Simulation summary

Compound  Space group  Functional  Result  experiment
AgMnCl3  P6322, hexagonal  HSE  calculated lowest direct bandgap 4.17 eV  -
KMgAlH6  I4/mmm, tetragonal  GGA-PBEsol  atomic volume 11.7 Å³/atom  -
CsLi3Hg2S4  P3m1  G0W0 from r2SCAN (with r2SCAN's spin-orbit coupling added)  calculated lowest direct energy gap at the G0W0 level including spin–orbit interaction 2.07 eV; calculated Eg,dir − Eg (G0W0+SOC) 0.00 eV  -
BeBCN3  P21/m, monoclinic  r²SCAN  theoretical density 2.19 g/cm3; E_hull (compound itself excluded from the hull) -12 meV atom⁻¹; cohesive energy 6.20 eV per atom  -
CuScS2  I-42d, tetragonal  r2SCANh  calculated lowest direct bandgap 2.23 eV; theoretical density 3.42 g/cm3; E_hull (compound itself excluded from the hull) 158 meV atom⁻¹  CuScS2 (P3m1): smallest direct gap 2.3 eV (optical absorption)
Th2Se3S  P21, monoclinic  r2SCAN+rVV10  net spin moment 0.00 μB per atom  -
Co2B2O5  C2, monoclinic  r2SCAN+U  maximum atomic magnetic moment μ_max 2.50 Bohr magnetons; net magnetization 0.00 T; energy gain of the FM state over the most stable alternative spin configuration -22 meV per magnetic atom  -
hexagonal LiZnSb  P63mc, hexagonal  HSE  calculated E_gap 1.01 eV  -
Li47N11Te7  Cm, monoclinic  r²SCAN  atomic volume 12.7 Å³/atom  -
Lu2Be2SiO7  P-421m, tetragonal  GW (G0W0 from r2SCAN)  calculated E_gap 7.75 eV  -
CsAg2As  I41/amd, tetragonal  HSE  calculated lowest direct bandgap 1.33 eV  -
BaMnSn  P4/nmm, tetragonal  HSE  calculated E_gap 0.00 eV  -
GdRhBi  P-62m, hexagonal  r²SCAN  ΔHf -0.80 eV per atom  -
β-LiGaO2  -  G0W0 with the Bethe-Salpeter equation (from r2SCAN)  calculated optical band gap (G0W0-BSE) 5.70 eV; energy of the lowest-lying direct excitonic state at the G₀W₀+BSE level 5.70 eV; calculated exciton binding energy included in the optical gap 0.50 eV  band gap 5.6 eV (powder, optical band gap)
Cu3FeSnS5  C222, orthorhombic  r²SCAN  net spin moment 0.00 μB per atom  -
MnSbO4  P2/c, monoclinic  GGA-PBEsol  theoretical density 6.18 g/cm3; DOS at the Fermi level 0.17 per eV per atom  -
GdPa4N5  P4/nmm, tetragonal  r²SCAN  atomic volume 15.1 Å³/atom  -
PdO2  Pnnm, orthorhombic  r²SCAN  bulk elastic modulus 208 GPa  -
Ag2S  Fd-3m, cubic  r2SCAN+rVV10  atomic volume 18.3 Å³/atom  Ag2S (P21/c): volume 18.90 Å³/atom (diffraction)
K2Co2O5  R32, rhombohedral  r2SCAN+U  net spin moment 0.00 μB per atom  -
NaBO2  Pnma, orthorhombic  r²SCAN  theoretical density 2.42 g/cm3; E_hull (compound itself excluded from the hull) 43 meV atom⁻¹; cohesive energy 5.63 eV per atom  NaBO2 (R-3c): density 2464 kg/m³, or 2.464 g/cm³ (298 K)
Na(ClO4)He4  P-42m, tetragonal  PBE0  calculated E_gap 8.56 eV  -
Ba2LaBiO6  P21/c, monoclinic  r²SCAN  theoretical density 7.00 g/cm3; E_hull (compound itself excluded from the hull) -66 meV atom⁻¹; cohesive energy 5.33 eV per atom  -
Ru2ZrSi  Fm-3m, cubic  r²SCAN  net spin moment 0.00 μB per atom  -